Calculations on calcite-type BInO3 with r²SCAN yield a volume of 10.5 Å³ per atom. Experiment gives it a volume of 10.36 Å³/atom (296 K, diffraction).
Calculations on InN2Sc in R-3m, no. 166 (+1% biaxial strain in the (0001) plane) with r²SCAN yield a computed band gap of 1.51 eV.
Calculations on HgO3Si in R32, no. 155 with GGA-PBE yield a formation energy of -1.36 eV per atom.
Calculations on Br6CsRbSn2 in P4/mmm, no. 123 (+3% biaxial strain in the (100) plane, other dimensions held) with GGA-PBE yield a mean in-plane stress, positive in tension of 1.239 GPa.